Cd2Zn2S3Se (Amm2) / DFT (PBEsol) (remark: doubtful) / mean electronic relative permittivity: 6.657 / long-wavelength refractive index (mean over directions): 2.580
CdHg5S2Se4 (P1), -0.5% biaxial strain in the (001) plane / r2SCAN meta-GGA / longest distance from Se to its first shell of neighbours: 2.677 Å / strain normal to the (001) plane: 0.537 %
V4SnTe8 (F-43m) / DFT (PBEsol) / net magnetic moment: 0.3 μB per atom
YGeTe (P4/nmm) / TM / volume: 24 Å³ per atom
4Hb-tantalum disulphide / vdW-DF3-opt1 / volume: 19 Å³ per atom [measured: TaS2 (Fmm2): volume 35.06 Å³/atom (diffraction)]
In2AlN3 (Pm) / r2SCAN meta-GGA / formation energy: -0.5 eV per atom
trilithium niobate (I4/mmm), at 3 GPa / r2SCAN meta-GGA / lattice constant a: 4.088 Å / lattice constant c: 8.276 Å / density: 4.267 g/cm³ / mean distance to the nearest neighbour: 1.995 Å / shortest distance from O to its first shell of neighbours: 1.909 Å / longest distance from O to its first shell of neighbours: 2.229 Å
SrPtWO6 (P312) / DFT-LDA / formation energy: -2.2 eV per atom
Bi3AsSe3Te3 (R3m) / r²SCAN+D3(BJ) / lowest optical phonon at the zone centre (negative if imaginary): 14.57 cm⁻¹
cadmium selenogallate (P-42m), on the lattice of MgGa2Se4 / DFT (PBEsol) (remark: without LO-TO splitting) / highest zone-center phonon frequency: 266 cm⁻¹ [measured: unstrained CdGa2Se4 (I-4): highest zone-centre phonon 257 cm⁻¹ (single crystal, room-temperature Raman)]
Pt2Co5NiGe4 (Fmm2) / r2SCAN meta-GGA / density of states within about 0.4 eV of the Fermi level: 0.515 states/eV per atom / spin polarisation near the Fermi level: -49.32 % / largest spin moment on one atom: 1.624 μB
TiAlSi (Cmcm) / PET-OMAD-S (machine-learned potential) / volume: 15 Å³ per atom
MoIrZn (P4mm) / HSE06 hybrid DFT / volume: 14 Å³ per atom
HfZrTiN3 (P-3m1) / MS-PBEl / volume: 11 Å³ per atom
ordered Sr0.5Ca0.5O (P4/nmm), 2 + 2 superlattice / PBEsol+D3(BJ) (remark: doubtful: it includes the strain energy of another functional's geometry) / formation energy: -3.0 eV per atom
ordered MgS0.25Se0.75 (Pm-3m), at 3 GPa / r2SCAN meta-GGA / volume: 19 Å³ per atom
Hf2TaSe2Te4 (P3m1) / rVV10 / density of states within about 0.2 eV of the Fermi level: 0.419 states/eV per atom / shear modulus (Hill average): 22.29 GPa / Young's modulus (Hill average): 54.80 GPa / elastic constant C11: 92.55 GPa / elastic constant C12: 20.43 GPa / elastic constant C13: 12.93 GPa
LiLu2RuO6 (P21/c), -2.4% uniaxial strain along [010] / r2SCAN meta-GGA / lowest optical phonon at the zone centre (negative if imaginary): 58.72 cm⁻¹
scandium oxide fluoride (F-43m) / OFR2 / computed smallest direct gap: 5.087 eV
ordered KC2N2I0.5Br0.5 (C2/m) / r2SCAN meta-GGA (remark: doubtful: the cell and its end members may not have kept one structure) / energy of mixing from KC2N2I and KC2N2Br in the C2/m structure: 0.788 meV/atom
Zn3InAlS6 (R3m) / r²SCAN+D3(BJ) / volume: 20 Å³ per atom
LiCa2AgI6 (R3) / AK13 / mean electronic relative permittivity: 3.482 / long-wavelength refractive index (mean over directions): 1.866 / birefringence (extraordinary less ordinary index): 0.003
Nb3Mo3AgAl (Pmm2) / PET-OMat-S (machine-learned potential) / bulk modulus: 168 GPa
Ba2CoGa (R3m), on the lattice of Ba2PtGa / r²SCAN+rVV10 / density of states within about 0.2 eV of the Fermi level: 1.148 states/eV per atom
ordered Mg0.5Zn0.5S0.75Te0.25 (Amm2) / MS-PBEl / hole mass (harmonic mean over directions): 0.463 m_e
Li2MgCl2Br2 (Cmmm) / r2SCAN meta-GGA / static dielectric constant: 13
InGa5B2P8 (R3m) / DFT-LDA (remark: doubtful: it includes the strain energy of another functional's geometry) / formation energy: -0.2 eV per atom
Ti3TaN (Pm-3m) / PBEsol+DMFT / largest lasting moment of a d shell in the paramagnet: 0.000 μB / largest instantaneous moment of a d shell: 1.563 μB / mass enhancement of the quasiparticles: 1.125
In2AsN (P4/mmm), at 6 GPa / r²SCAN+SOC / density of states within about 0.2 eV of the Fermi level: 0.372 states/eV per atom / mean Fermi velocity: 5.282 10⁵ m/s
aluminium monoxycarbide (R-3m), at 6 GPa / B3PW91 / computed band gap: 2.3 eV
orthorhombic caesium lead bromide / HISS (remark: without LO-TO splitting) / highest zone-center phonon frequency: 151 cm⁻¹
Ti3In (Pm-3n) / DFT (PBEsol) / computed band gap: 0.0 eV